| formula | symmetry | method | volume [Å³/atom] | experimental value |
|---|---|---|---|---|
| monoclinic Cs3AlTe3 | P21/c | r2SCAN+rVV10 | 44.3 | volume = 44.95 Å³/atom (293 K, diffraction) |
| Li2Ga2GeS6 | Fdd2 | DFT-r2SCAN | 21.8 | - |
| monoclinic ordered NiGe0.5Si0.5 | P21/m | DFT-r2SCAN | 12.6 | - |
| body-centered tetragonal niobium dioxide | I41/a | r2SCANh | 11.7 | volume = 11.72 Å³/atom (diffraction) |
| Ta2WSn | P42/mmc | DFT-r2SCAN | 17.8 | - |
| Bi8ReAs7S24 | P1 | r2SCAN+rVV10 | 23.6 | - |
| triclinic Zr15GeO32 | P1 | DFT-r2SCAN | 11.7 | - |
| tetragonal Pt5AgSi | P4/mmm | DFT-PBEsol | 15.4 | - |
| tetragonal Y2Os | I4/mmm | r2SCAN+rVV10 | 25.1 | - |
| cubic Pd20Hg3P6 | Fm-3m | DFT-r2SCAN | 15.3 | - |
| monoclinic SrPt4P6 | C2/c | DFT-r2SCAN | 17.4 | - |
| Li2FeGaO4 | Pc | DFT-r2SCAN | 10.9 | - |
| triclinic ordered Ba1.5Sr0.5CaWO6 | P1 | DFT-r2SCAN | 14.6 | - |
| CaLa3Pt2 | Pmc21 | DFT-r2SCAN | 28.6 | - |
| Y3C2 | P-3m1 | DFT-r2SCAN | 21.3 | - |
| tetragonal Ti4SnO10 | P-421m | DFT-r2SCAN | 10.8 | - |
| tetragonal AgCuZnSiTe4 | I-4 | r2SCAN+rVV10 | 27.8 | - |
| hexagonal Zr5Sn3Se | P63/mcm | DFT-r2SCAN | 21.6 | - |
| monoclinic GeTeS | P21/c | r2SCAN+rVV10 | 29.8 | - |
| hexagonal ZrMo31S64 | P-6m2 | r2SCAN+rVV10 | 18.1 | - |
| monoclinic Ca2Ge3O8 | C2/m | DFT-PBEsol | 11.7 | - |
| 3R-molybdenum diselenide | - | r2SCAN+rVV10 | 20.6 | - |
| Na2GdCl5 | Pnma | DFT-r2SCAN | 23.7 | - |
| orthorhombic SrAg2GeS4 | I222 | DFT-HSE06 | 22.9 | - |
| orthorhombic YCu2 | Imma | DFT-r2SCAN | 17.6 | volume = 18.07 Å³/atom (diffraction) |
| tetragonal AgAlSnS4 | I-4 | r2SCANh | 24.1 | - |
| trigonal HfCu2P2 | P-3m1 | DFT-r2SCAN | 15.2 | - |
| tetragonal LaPd2Al2 | P4/nmm | r2SCAN+rVV10 | 19.5 | - |
| Na2MnSnO4 | P2/m | r2SCAN+U | 11.9 | - |
| Heusler LuCu2In | - | DFT-r2SCAN | 17.2 | volume = 17.24 Å³/atom (diffraction) |
| orthorhombic LiIn(CN2)2 | Pbcn | DFT-HSE06 | 12.0 | - |
| tetragonal Lu2Mn3Si5 | P4/mnc | DFT-r2SCAN | 14.8 | - |